Relaxed structures from a DFT study of interstitial As in PbSe (Fm-3m)

They can include metastable forms and reference structures, such as a clean host or a free molecule. Learned potentials proposed many of the starting structures, and made any amorphous part.

A periodic cell (AsPb64Se64, charge +1), relaxed in r2SCAN+rVV10:
129
Lattice="-12.2813 0 12.2813 0 12.2813 12.2813 -12.2813 12.2813 0" pbc="T T T"
Pb -12.275 12.278 0.002
Pb -6.143 6.146 0.066
Pb -9.214 9.21 0.071
Pb -6.145 3.072 3.081
Se -3.074 3.067 3.073
Pb -0.011 3.055 3.061
Se -6.15 6.135 3.12
Pb -3.082 6.129 3.081
Se -9.218 9.201 3.128
Pb -15.354 12.274 3.083
Se -12.286 12.277 3.068
Pb -9.225 12.272 3.08
Pb -6.152 9.204 3.189
Pb -6.14 0.066 6.149
Pb -3.075 3.075 6.138
Se -9.232 6.119 6.121
Se -3.099 6.148 6.148
Pb -0.015 6.103 6.106
Pb -15.281 9.209 6.142
Se -12.226 9.202 6.139
Pb -12.274 12.272 6.129
Se -9.205 12.255 6.15
Se -12.293 15.335 6.138
Pb -9.244 15.334 6.108
Se -6.145 3.122 6.152
Pb -6.144 6.156 6.161
Pb -9.194 9.203 6.159
Pb -3.084 9.215 6.168
Se -15.343 12.294 6.15
Pb -6.133 12.274 6.18
Se -6.108 9.244 6.251
Se -15.079 9.156 9.144
Pb -9.207 0.07 9.215
Pb -12.275 3.077 9.211
Se -9.202 3.126 9.208
Pb -6.135 3.181 9.219
Pb -15.286 6.145 9.213
Se -12.233 6.139 9.203
Pb -9.193 6.157 9.208
Se -6.111 6.23 9.244
Pb -3.075 6.165 9.222
Pb -12.163 9.207 9.201
Se -9.102 9.246 9.246
Se -3.025 9.21 9.205
Pb -0.021 9.213 9.208
Se -12.268 12.295 9.212
Pb -9.174 12.275 9.22
Se -6.139 12.34 9.217
Pb -15.256 12.367 9.198
Se -18.473 12.529 9.164
Pb -12.285 15.345 9.211
Pb -6.127 15.347 9.227
Se -15.335 15.357 9.216
Se -9.203 15.364 9.207
Pb -9.317 18.309 9.204
Se -12.273 18.421 9.2
Pb -6.102 9.253 9.251
Pb -17.829 9.782 9.806
Pb -15.347 3.077 12.289
Se -12.282 3.068 12.281
Pb -9.218 3.075 12.279
Se -15.346 6.148 12.292
Pb -12.276 6.129 12.271
Se -9.207 6.15 12.254
Pb -6.133 6.165 12.281
Se -12.282 9.211 12.293
Pb -9.187 9.216 12.269
Se -6.15 9.21 12.333
Se -21.489 12.295 12.294
Se -15.357 12.278 12.28
Pb -12.276 12.296 12.297
Se -9.216 12.279 12.281
Pb -6.135 12.307 12.31
Se -3.068 12.289 12.289
Pb -9.204 15.348 12.296
Se -6.14 15.339 12.299
Se -18.421 15.356 12.301
Pb -15.336 15.357 12.3
Se -12.28 15.353 12.282
Se -15.355 18.417 12.28
Pb -12.286 18.428 12.288
Se -9.218 18.419 12.253
Pb -15.332 21.497 12.308
Se -12.306 21.492 12.29
Pb -15.264 9.197 12.371
Pb -18.44 12.366 12.379
Se -18.494 9.155 12.553
Se -12.3 6.133 15.335
Pb -9.248 6.101 15.338
Pb -12.299 9.208 15.337
Pb -6.147 9.21 15.337
Se -6.145 12.29 15.344
Se -21.497 15.335 15.342
Pb -12.287 15.345 15.348
Se -12.288 18.414 15.347
Se -15.348 21.49 15.333
Pb -12.295 21.486 15.345
Se -15.342 9.211 15.356
Se -9.217 9.198 15.354
Se -18.424 12.294 15.369
Pb -15.339 12.294 15.361
Se -12.284 12.278 15.353
Pb -9.21 12.288 15.352
Pb -18.425 15.342 15.352
Se -9.217 15.346 15.354
Se -15.355 15.352 15.358
Se -18.435 18.417 15.362
Pb -15.347 18.427 15.351
Pb -9.219 18.409 15.358
Pb -9.344 9.193 18.291
Se -21.576 18.338 18.339
Pb -18.428 18.309 18.321
Se -12.282 9.2 18.421
Se -15.353 12.278 18.421
Pb -12.282 12.29 18.427
Se -9.213 12.251 18.422
Pb -15.338 15.347 18.435
Se -12.28 15.347 18.419
Se -18.427 15.361 18.432
Pb -9.219 15.354 18.415
Se -15.381 18.417 18.419
Pb -12.274 18.41 18.417
Se -18.315 21.605 18.402
As -19.465 20.514 20.459
Pb -15.327 12.309 21.502
Se -12.294 12.293 21.492
Se -15.338 15.34 21.497
Se -18.328 18.406 21.587
Se -21.521 21.611 21.603

A periodic cell (AsPb64Se64, charge +3), relaxed in r2SCAN+rVV10 with forces of up to 0.10 eV/Å left:
129
Lattice="-12.2813 0 12.2813 0 12.2813 12.2813 -12.2813 12.2813 0" pbc="T T T"
Pb -6.135 6.145 0.031
Pb -9.229 9.228 0.06
Se -6.123 6.142 3.02
Pb -3.059 0.012 3.067
Pb -6.114 3.065 3.051
Se -3.059 3.077 3.065
Pb -9.201 6.158 3.118
Pb -12.276 9.24 3.072
Se -9.201 9.223 3.113
Pb -6.133 9.223 3.119
Se -12.274 12.294 3.073
Pb -6.117 0.028 6.123
Pb -9.197 3.12 6.144
Se -6.122 3.057 6.127
Pb -6.113 6.124 6.123
Se -3.011 6.143 6.13
Pb -0.019 6.146 6.148
Pb -12.223 6.156 6.144
Pb -15.273 9.22 6.127
Se -12.239 9.221 6.149
Pb -9.212 9.232 6.134
Se -6.13 9.186 6.134
Pb -3.113 9.223 6.141
Se -15.346 12.278 6.142
Pb -12.274 12.306 6.128
Pb -6.125 12.25 6.131
Pb -15.325 15.346 6.122
Pb -9.193 15.322 6.148
Se -12.256 15.369 6.148
Se -9.156 6.16 6.183
Se -9.194 12.327 6.151
Pb -9.227 0.021 9.233
Pb -12.288 3.068 9.232
Se -9.215 3.069 9.22
Pb -6.137 3.121 9.204
Pb -15.312 6.146 9.21
Se -12.318 6.145 9.222
Pb -9.22 6.126 9.23
Se -6.176 6.159 9.162
Pb -3.109 6.158 9.213
Se -15.317 9.23 9.225
Pb -12.227 9.227 9.219
Se -9.214 9.196 9.219
Pb -6.128 9.23 9.217
Se -3.109 9.222 9.205
Pb -0.056 9.229 9.236
Se -18.412 12.341 9.215
Se -12.273 12.277 9.212
Pb -9.216 12.258 9.222
Se -6.146 12.323 9.199
Pb -15.3 12.351 9.213
Pb -12.323 15.324 9.213
Se -9.224 15.286 9.23
Pb -6.14 15.317 9.201
Se -15.365 15.37 9.202
Se -12.364 18.414 9.226
Pb -18.14 9.497 9.498
Pb -9.463 18.193 9.472
Pb -6.132 6.156 12.232
Pb -9.211 9.228 12.234
Se -6.145 9.222 12.242
Pb -12.281 0.015 12.288
Pb -15.347 3.081 12.278
Se -12.279 3.08 12.285
Pb -12.291 6.138 12.303
Se -9.214 6.147 12.326
Se -15.364 6.156 12.263
Se -18.407 9.23 12.317
Pb -15.29 9.228 12.34
Se -12.268 9.216 12.274
Pb -3.064 9.239 12.284
Se -21.487 12.285 12.283
Se -15.351 12.291 12.277
Pb -12.29 12.308 12.297
Se -9.207 12.277 12.277
Pb -6.122 12.305 12.281
Se -3.068 12.294 12.279
Pb -18.415 12.35 12.326
Pb -21.505 15.349 12.296
Pb -9.206 15.324 12.331
Se -18.424 15.37 12.258
Pb -15.336 15.359 12.29
Se -12.277 15.363 12.282
Se -6.142 15.37 12.26
Se -15.358 18.435 12.266
Pb -12.318 18.437 12.33
Se -12.286 21.499 12.291
Se -9.218 18.414 12.372
Pb -15.323 6.134 15.335
Pb -9.197 6.147 15.323
Pb -12.332 9.229 15.298
Se -9.219 9.232 15.32
Pb -6.12 9.22 15.277
Pb -15.331 12.307 15.338
Pb -9.207 12.352 15.307
Pb -18.413 15.319 15.297
Pb -12.281 15.359 15.344
Se -18.4 18.408 15.25
Pb -15.296 18.437 15.307
Se -15.343 21.496 15.348
Se -12.257 6.157 15.369
Se -15.357 9.215 15.363
Pb -21.501 12.304 15.352
Se -18.416 12.274 15.354
Se -12.272 12.292 15.356
Se -6.137 12.279 15.35
Pb -24.551 15.364 15.356
Se -21.476 15.369 15.366
Se -15.344 15.362 15.35
Se -9.197 15.371 15.37
Se -12.261 18.435 15.364
Pb -9.488 9.493 18.149
Pb -18.145 18.169 18.153
Se -18.324 21.446 18.326
Se -12.314 9.231 18.412
Se -15.351 12.273 18.421
Se -9.211 12.344 18.416
Pb -12.32 12.351 18.421
Se -18.393 15.268 18.398
Pb -15.289 15.319 18.421
Se -12.252 15.37 18.429
Se -15.243 18.408 18.407
Se -21.349 18.503 18.538
As -19.928 20.178 19.951
Se -18.526 18.495 21.359
Pb -15.346 12.303 21.508
Se -12.281 12.285 21.491
Se -15.361 15.369 21.482
Se -21.591 21.476 21.593

A periodic cell (AsPb64Se64, atomic moments summing to 0.6 μB), relaxed in r2SCAN+rVV10:
129
Lattice="-12.2813 0 12.2813 0 12.2813 12.2813 -12.2813 12.2813 0" pbc="T T T"
Pb -12.294 12.269 0.031
Pb -0.237 3.106 3.049
Pb -9.163 11.986 3.03
Se -3.204 3.066 3.078
Se -6.094 6.148 3.056
Pb -3.092 6.151 3.066
Se -9.192 9.041 3.063
Se -12.335 12.227 3.082
Se -6.145 3.07 6.127
Pb -12.256 6.142 6.122
Se -9.192 6.125 6.089
Pb -6.136 6.133 6.138
Se -3.061 6.145 6.132
Pb -15.332 9.214 6.144
Se -12.27 9.208 6.142
Se -6.125 9.207 6.134
Pb -18.406 12.286 6.135
Pb -12.264 12.292 6.135
Pb -9.198 9.192 6.156
Se -9.209 12.224 6.208
Se -15.348 12.277 6.153
Pb -6.159 12.269 6.162
Se -12.323 15.348 6.194
Pb -15.353 15.351 6.164
Pb -12.29 18.406 6.158
Pb -9.175 15.39 6.396
Se -9.186 3.093 9.037
Pb -15.338 6.145 9.206
Se -12.27 6.143 9.201
Se -6.117 6.148 9.202
Pb -9.197 6.158 9.188
Pb -18.398 9.212 9.204
Se -15.336 9.214 9.208
Pb -12.274 9.214 9.203
Se -9.195 9.217 9.195
Pb -6.117 9.209 9.208
Se -3.054 9.214 9.209
Se -18.416 12.28 9.21
Pb -15.34 12.281 9.214
Se -12.278 12.277 9.222
Pb -9.202 12.265 9.223
Se -6.127 12.282 9.22
Pb -18.396 15.353 9.217
Se -15.335 15.354 9.21
Pb -12.291 15.352 9.227
Pb -6.123 15.351 9.244
Pb -15.343 18.426 9.213
Se -12.262 18.427 9.212
Pb -9.198 18.433 9.233
Se -9.201 15.346 9.357
Pb -9.314 3.005 12.034
Se -9.197 6.222 12.179
Pb -9.195 9.215 12.237
Se -18.352 15.356 12.229
Se -9.187 18.436 12.241
Se -12.279 3.073 12.306
Pb -18.396 6.146 12.258
Se -15.332 6.148 12.278
Pb -12.25 6.152 12.259
Se -18.405 9.216 12.275
Pb -15.337 9.213 12.271
Se -12.266 9.219 12.28
Se -6.12 9.213 12.271
Se -21.486 12.287 12.325
Pb -18.402 12.307 12.271
Se -15.338 12.281 12.291
Pb -12.266 12.29 12.279
Se -9.205 12.299 12.315
Pb -6.142 12.276 12.294
Se -3.067 12.284 12.283
Pb -9.206 15.341 12.326
Pb -15.345 15.356 12.272
Se -12.248 15.353 12.297
Se -6.114 15.359 12.27
Pb -3.098 15.353 12.279
Pb -18.42 18.407 12.283
Se -15.332 18.432 12.269
Pb -12.272 18.413 12.287
Pb -15.341 21.49 12.273
Se -12.263 21.491 12.279
As -20.73 16.103 14.6
Se -12.236 6.132 15.348
Pb -18.391 9.178 15.344
Se -15.334 9.219 15.35
Pb -12.293 9.242 15.349
Se -9.187 9.334 15.335
Pb -9.192 12.326 15.346
Se -9.18 15.335 15.342
Se -15.152 15.376 15.338
Pb -12.229 15.358 15.346
Pb -15.324 18.437 15.345
Se -12.218 18.411 15.344
Pb -9.201 18.353 15.346
Se -18.312 18.494 15.343
Pb -18.37 21.492 15.343
Se -15.326 21.499 15.35
Pb -9.286 6.394 15.412
Se -18.455 12.273 15.357
Pb -15.317 12.283 15.354
Se -12.293 12.267 15.366
Se -6.162 12.292 15.358
Pb -6.17 15.339 15.357
Pb -12.287 21.473 15.351
Pb -15.352 24.547 15.358
Pb -18.169 15.281 15.452
Se -22.044 14.742 15.924
Pb -15.339 9.214 18.428
Se -12.267 9.208 18.422
Se -15.35 12.281 18.425
Pb -12.287 12.279 18.441
Se -9.211 12.263 18.446
Se -12.292 15.345 18.444
Se -18.438 15.352 18.438
Pb -15.314 15.356 18.429
Pb -9.194 15.355 18.383
Se -21.48 18.406 18.377
Pb -18.396 18.43 18.386
Se -15.331 18.423 18.422
Pb -21.477 21.519 18.439
Se -18.408 21.496 18.417
Pb -15.342 12.281 21.497
Se -12.27 12.281 21.506
Pb -9.198 12.278 21.467
Se -15.336 15.354 21.49
Pb -12.282 15.356 21.463
Se -18.406 18.427 21.481
Pb -24.556 21.495 21.493
Se -21.477 21.497 21.483
Pb -21.477 21.46 24.54

A periodic cell (AsPb64Se64, charge -1), relaxed in r2SCAN+rVV10:
129
Lattice="-12.2813 0 12.2813 0 12.2813 12.2813 -12.2813 12.2813 0" pbc="T T T"
Pb -3.098 3.077 0.028
Pb -9.226 9.198 0.053
Se -5.428 5.359 2.448
Se -2.981 2.964 3.075
Se -9.29 9.27 3.11
Se -12.284 12.261 3.086
Pb -9.223 12.277 3.092
Pb -12.278 15.317 3.076
As -6.798 6.792 3.686
Se -6.158 3.063 6.113
Pb -3.078 3.061 6.101
Se -3.082 6.135 6.127
Pb -9.218 9.192 6.149
Pb -9.235 3.085 6.164
Se -9.297 6.145 6.238
Se -12.307 9.211 6.169
Pb -3.118 9.216 6.164
Se -6.169 9.281 6.23
Se -15.365 12.27 6.156
Pb -12.295 12.271 6.155
Se -9.232 12.287 6.169
Pb -6.161 12.288 6.155
Se -12.292 15.345 6.155
Pb -12.26 18.411 6.168
Pb -6.126 6.093 6.306
Se -9.222 3.06 9.228
Pb -6.158 3.074 9.234
Se -12.292 6.131 9.225
Pb -9.224 6.133 9.24
Se -15.366 9.208 9.214
Pb -12.296 9.202 9.225
Se -9.234 9.21 9.245
Pb -6.163 9.198 9.234
Se -3.081 9.204 9.223
Se -18.437 12.276 9.231
Pb -15.37 12.276 9.216
Se -12.297 12.273 9.227
Pb -9.23 12.268 9.226
Se -6.156 12.267 9.226
Pb -3.089 12.277 9.225
Se -15.365 15.344 9.207
Pb -12.3 15.342 9.215
Se -9.231 15.344 9.22
Pb -6.158 15.322 9.211
Pb -15.379 18.416 9.243
Se -12.299 18.413 9.232
Pb -9.23 18.409 9.204
Pb -12.302 21.48 9.229
Se -6.164 6.145 9.405
Se -15.277 6.142 12.212
Se -6.153 15.256 12.201
Se -12.287 3.052 12.282
Pb -12.266 6.125 12.28
Se -9.193 6.125 12.328
Se -18.415 9.195 12.298
Pb -15.344 9.188 12.269
Se -12.276 9.201 12.302
Pb -9.204 9.183 12.304
Se -6.14 9.171 12.32
Pb -6.151 12.244 12.271
Se -21.501 12.267 12.299
Pb -18.433 12.294 12.299
Se -15.357 12.274 12.289
Pb -12.293 12.271 12.293
Se -9.224 12.26 12.302
Se -3.072 12.268 12.284
Pb -21.498 15.346 12.309
Se -18.425 15.325 12.251
Pb -15.357 15.343 12.268
Se -12.284 15.337 12.289
Pb -9.195 15.326 12.275
Pb -18.434 18.404 12.334
Se -15.336 18.409 12.262
Pb -12.316 18.411 12.303
Se -9.202 18.401 12.299
Pb -15.376 21.477 12.308
Se -12.283 21.479 12.297
Pb -12.296 24.55 12.294
Pb -18.376 9.401 15.311
Pb -9.402 18.343 15.309
Se -12.131 6.112 15.365
Pb -15.085 6.233 15.42
Se -15.355 9.21 15.355
Pb -12.254 9.212 15.37
Se -9.242 9.21 15.385
Se -6.138 12.061 15.362
Pb -9.229 12.226 15.371
Pb -15.37 12.309 15.36
Se -12.291 12.273 15.368
Se -18.442 12.46 15.379
Pb -6.22 15.014 15.413
Se -15.325 15.33 15.352
Se -9.196 15.333 15.366
Se -21.472 15.365 15.366
Pb -18.426 15.384 15.356
Pb -12.315 15.353 15.358
Pb -21.437 18.404 15.367
Se -18.447 18.405 15.396
Pb -15.404 18.407 15.367
Se -12.476 18.423 15.376
Pb -18.432 21.397 15.371
Se -15.377 21.449 15.359
Pb -12.301 21.476 15.372
Pb -15.334 24.532 15.36
Se -12.307 9.208 18.443
Se -15.362 12.279 18.433
Pb -12.299 12.275 18.438
Se -9.226 12.28 18.444
Pb -21.492 15.348 18.416
Se -12.299 15.345 18.43
Se -18.437 15.372 18.409
Pb -15.382 15.358 18.425
Pb -18.424 18.405 18.392
Se -15.387 18.417 18.41
Pb -12.308 18.416 18.438
Pb -15.372 21.474 18.414
Pb -18.436 24.517 18.445
Se -21.518 18.423 18.465
Pb -21.513 21.481 18.454
Se -18.445 21.496 18.469
Se -18.43 18.4 21.388
Se -12.296 12.272 21.509
Se -15.356 15.338 21.498
Pb -12.302 15.339 21.504
Pb -15.347 18.413 21.493
Se -21.509 21.486 21.53
Pb -18.442 21.484 21.487
Pb -21.51 24.554 21.512
Pb -18.462 18.458 24.364

A periodic cell (AsPb64Se64, charge -1), relaxed in r2SCAN+rVV10:
129
Lattice="-12.2813 0 12.2813 0 12.2813 12.2813 -12.2813 12.2813 0" pbc="T T T"
Se -6.151 6.146 3.045
Pb -6.148 3.07 3.098
Se -3.08 3.076 3.057
Pb -9.22 6.149 3.086
Se -9.224 9.219 3.053
Pb -6.155 9.211 3.06
Se -12.301 12.285 3.076
Se -6.13 3.081 6.111
Pb -3.11 3.077 6.129
Pb -6.133 6.142 6.122
Se -9.213 6.162 6.103
Se -3.064 6.151 6.129
Se -12.288 9.21 6.131
Pb -9.215 9.182 6.128
Se -6.145 9.223 6.127
Se -15.368 12.291 6.13
Pb -9.223 3.074 6.197
Pb -12.28 6.136 6.153
Pb -12.305 12.275 6.17
Se -9.225 12.279 6.163
Se -12.29 15.354 6.161
As -8.528 16.011 8.523
Pb -9.225 0.039 9.211
Pb -12.243 3.074 9.207
Se -9.201 3.084 9.186
Pb -6.21 3.069 9.209
Pb -15.345 6.146 9.199
Se -12.265 6.123 9.211
Pb -9.209 6.083 9.196
Se -6.121 6.161 9.193
Pb -3.099 6.155 9.2
Se -9.221 9.046 9.207
Se -15.356 9.219 9.204
Pb -12.307 9.201 9.208
Pb -6.139 9.177 9.2
Se -3.07 9.226 9.203
Pb -9.191 12.01 9.182
Se -12.378 12.209 9.21
Se -18.455 12.316 9.199
Pb -15.38 12.272 9.21
Se -6.185 12.277 9.201
Se -15.512 15.352 9.206
Pb -12.549 15.417 9.168
Se -12.281 18.416 9.211
Se -9.885 14.672 9.872
Pb -9.227 3.064 12.23
Se -9.231 6.115 12.248
Se -18.469 15.353 12.245
Pb -15.34 3.079 12.27
Se -12.327 3.07 12.304
Se -15.367 6.145 12.277
Pb -12.281 6.143 12.265
Pb -6.171 6.129 12.266
Se -18.439 9.215 12.274
Pb -15.365 9.218 12.274
Se -12.306 9.209 12.284
Pb -9.229 9.195 12.293
Se -6.152 9.205 12.27
Pb -3.085 9.217 12.274
Se -21.517 12.262 12.304
Pb -18.445 12.29 12.261
Se -15.377 12.279 12.284
Pb -12.286 12.302 12.267
Pb -6.189 12.267 12.29
Se -3.099 12.286 12.277
Pb -0.029 12.284 12.29
Se -6.185 15.348 12.274
Pb -15.39 15.354 12.293
Se -15.374 18.43 12.272
Pb -12.308 18.407 12.288
Se -9.233 18.41 12.265
Se -12.299 21.493 12.278
Se -9.233 12.2 12.354
Se -12.382 15.358 12.358
Pb -9.186 15.415 12.537
Se -21.499 15.371 15.159
Pb -12.29 3.077 15.324
Pb -15.362 6.145 15.343
Se -12.298 6.144 15.347
Pb -9.219 6.14 15.332
Se -15.365 9.218 15.344
Pb -12.295 9.217 15.346
Se -9.225 9.214 15.339
Pb -6.157 9.205 15.346
Pb -21.512 12.288 15.328
Se -18.443 12.283 15.339
Pb -15.367 12.286 15.347
Se -6.155 12.285 15.346
Pb -3.087 12.288 15.347
Pb -18.436 15.356 15.335
Se -15.366 15.357 15.344
Se -18.426 18.432 15.331
Pb -15.369 18.427 15.348
Se -15.365 21.497 15.344
Pb -12.295 21.498 15.346
Se -12.308 12.28 15.354
Pb -9.23 12.265 15.362
Pb -12.313 15.355 15.37
Se -12.293 18.429 15.353
Se -9.228 15.345 15.499
Pb -21.558 15.276 18.223
Se -18.35 15.363 18.331
Se -21.49 18.511 18.332
Pb -15.354 9.218 18.416
Se -12.29 9.22 18.418
Pb -9.213 9.22 18.408
Pb -18.423 12.305 18.409
Se -15.359 12.289 18.42
Pb -12.273 12.296 18.426
Se -9.221 12.317 18.434
Pb -6.166 12.284 18.43
Pb -15.348 15.364 18.415
Se -12.262 15.356 18.446
Pb -24.53 18.431 18.413
Pb -18.436 18.405 18.423
Se -15.351 18.439 18.404
Se -18.419 21.506 18.401
Pb -15.363 21.496 18.417
Pb -12.275 9.238 21.488
Pb -15.336 12.294 21.491
Se -12.324 12.269 21.494
Se -15.173 15.378 21.474
Se -18.349 18.512 21.469
Pb -21.527 18.605 21.515
Pb -18.424 21.499 21.479
Se -21.484 21.678 21.466
Pb -18.234 15.269 21.552
Pb -18.428 18.427 24.52
Pb -21.509 21.514 24.541

A periodic cell (AsPb64Se64, charge -1), relaxed in r2SCAN+rVV10:
129
Lattice="-12.2813 0 12.2813 0 12.2813 12.2813 -12.2813 12.2813 0" pbc="T T T"
Se -9.211 9.242 3.047
Se -12.273 12.297 3.035
Pb -6.074 3.091 3.07
Se -3.092 3.075 3.078
Se -6.137 6.146 3.061
Pb -3.076 6.075 3.073
Pb -9.193 6.244 3.061
Pb -6.221 9.213 3.058
Pb -12.299 9.327 3.064
Pb -15.274 12.289 3.072
Pb -9.293 12.308 3.068
Pb -12.269 15.279 3.077
Se -6.123 3.081 6.136
Pb -6.128 6.147 6.142
Se -3.071 6.123 6.142
Se -9.2 6.172 6.129
Pb -15.343 9.218 6.127
Se -12.292 9.238 6.134
Pb -9.232 9.241 6.136
Se -6.164 9.214 6.128
Se -9.219 12.297 6.131
Pb -9.201 3.103 6.172
Pb -12.271 6.179 6.165
Pb -3.094 9.204 6.172
Pb -18.362 12.289 6.155
Se -15.326 12.278 6.181
Pb -12.272 12.288 6.194
Pb -6.164 12.29 6.158
Pb -15.329 15.341 6.179
Se -12.27 15.333 6.184
Pb -12.274 18.372 6.152
Pb -9.204 0.017 9.188
Se -9.186 3.079 9.21
Pb -15.331 6.128 9.203
Se -12.27 6.138 9.205
Se -6.129 6.143 9.202
Pb -9.2 6.153 9.206
Se -15.355 9.203 9.206
Pb -12.283 9.217 9.224
Se -9.2 9.211 9.196
Pb -6.144 9.219 9.204
Se -3.071 9.201 9.217
Se -18.405 12.284 9.203
Pb -15.315 12.272 9.25
Se -12.257 12.27 9.239
Pb -9.199 12.295 9.228
Se -6.122 12.283 9.205
Se -15.334 15.347 9.235
Pb -18.392 15.351 9.215
Se -9.191 15.363 9.201
Pb -15.331 18.408 9.222
Se -12.27 18.418 9.203
Pb -12.255 15.33 9.253
Se -12.289 9.141 12.227
Pb -15.349 9.191 12.249
Se -21.496 12.285 12.25
Se -9.133 12.299 12.235
Se -12.276 21.513 12.247
Pb -15.315 3.048 12.27
Se -12.261 3.047 12.27
Pb -18.402 6.136 12.266
Se -15.345 6.122 12.279
Pb -12.262 6.075 12.275
Se -9.197 6.14 12.266
Se -18.425 9.206 12.267
Pb -9.212 9.212 12.296
Se -6.135 9.209 12.264
Se -15.376 12.245 12.313
Pb -18.432 12.28 12.254
Pb -6.066 12.276 12.278
Se -3.037 12.274 12.278
Pb -21.473 15.339 12.288
Se -18.396 15.353 12.271
Se -12.232 15.391 12.308
Pb -9.18 15.362 12.254
Se -6.112 15.352 12.277
Pb -18.398 18.413 12.271
Se -15.344 18.412 12.277
Pb -12.26 18.449 12.255
Se -9.194 18.441 12.267
Pb -15.332 21.49 12.29
Pb -15.297 15.31 12.356
Pb -12.169 12.174 12.5
As -11.51 11.488 15.249
Se -12.273 5.909 15.345
Pb -9.208 6.149 15.339
Se -9.184 9.188 15.319
Pb -6.148 9.232 15.337
Pb -15.723 12.131 15.323
Se -18.641 12.304 15.338
Se -5.909 12.274 15.348
Se -21.515 15.349 15.345
Se -9.203 15.422 15.346
Pb -12.14 15.794 15.32
Se -18.428 18.441 15.341
Se -12.288 18.7 15.341
Pb -12.434 8.899 15.371
Se -15.401 9.178 15.353
Pb -8.919 12.451 15.377
Pb -18.431 15.397 15.351
Se -15.457 15.466 15.363
Pb -15.374 18.457 15.355
Se -15.353 21.532 15.353
Se -13.13 13.196 15.544
Pb -12.23 12.235 18.263
Se -12.322 9.142 18.43
Pb -9.234 9.24 18.36
Se -15.399 12.243 18.448
Se -9.14 12.328 18.423
Pb -15.303 15.319 18.377
Pb -21.48 15.354 18.411
Se -18.406 15.361 18.423
Se -21.485 18.443 18.411
Pb -18.407 18.43 18.417
Se -15.35 18.416 18.427
Se -18.439 21.499 18.412
Se -12.239 15.42 18.451
Se -12.266 12.28 21.411
Pb -12.288 9.219 21.47
Pb -15.324 12.273 21.456
Pb -18.391 15.348 21.483
Se -15.339 15.35 21.484
Pb -12.255 15.342 21.455
Pb -21.481 18.434 21.474
Se -18.412 18.424 21.481
Se -21.489 21.499 21.458
Pb -18.424 21.5 21.471
Pb -12.261 12.273 24.516
Pb -21.497 21.507 24.52

A periodic cell (AsPb27Se27, charge +1), relaxed in r2SCAN+rVV10:
55
Lattice="9.2109 0 -9.2109 0 9.2109 -9.2109 9.2109 9.2109 0" pbc="T T T"
Se 9.215 9.203 -15.361
Pb 9.17 12.227 -15.361
Se 12.274 12.262 -15.346
Se 15.34 15.352 -15.298
Se 6.58 9.829 -12.746
Pb 15.461 15.072 -12.45
Se 9.116 6.122 -12.256
Pb 12.214 6.122 -12.316
Pb 9.402 9.162 -12.251
Se 12.347 9.198 -12.266
Pb 15.326 9.258 -12.272
Se 15.336 12.237 -12.264
Se 9.202 12.27 -12.259
Pb 12.182 12.275 -12.307
Pb 9.19 15.275 -12.3
Se 12.11 15.275 -12.281
As 5.371 8.348 -11.477
Pb 12.291 9.171 -9.256
Se 15.307 9.197 -9.289
Se 9.194 3.045 -9.197
Pb 12.226 3.047 -9.212
Pb 6.107 3.08 -9.153
Pb 9.163 6.096 -9.18
Se 12.267 6.121 -9.209
Pb 15.319 6.132 -9.194
Pb 0.022 9.175 -9.173
Se 3.009 9.196 -9.164
Se 9.177 9.194 -9.217
Se 6.128 12.249 -9.244
Pb 9.208 12.267 -9.214
Se 12.264 12.258 -9.206
Se 9.19 15.331 -9.191
Pb 12.251 15.322 -9.245
Se 6.126 6.059 -9.048
Pb 6.234 9.241 -8.912
Pb 15.291 9.165 -6.363
Pb 6.101 6.06 -6.16
Pb 12.198 6.089 -6.168
Pb 2.995 9.169 -6.185
Pb 6.085 12.228 -6.187
Pb 12.223 12.258 -6.189
Pb 9.213 15.311 -6.192
Se 6.125 3.07 -6.127
Se 3.054 6.124 -6.13
Se 9.204 6.138 -6.13
Pb 9.196 9.181 -6.138
Se 12.295 9.195 -6.14
Se 9.184 12.27 -6.107
Se 6.157 9.183 -5.999
Pb 11.995 9.193 -3.175
Se 3.097 3.035 -3.065
Se 9.052 9.165 -3.076
Pb 9.205 12.214 -3.068
Pb 6.04 3.394 -3.025
Se 6.001 6.337 -2.949
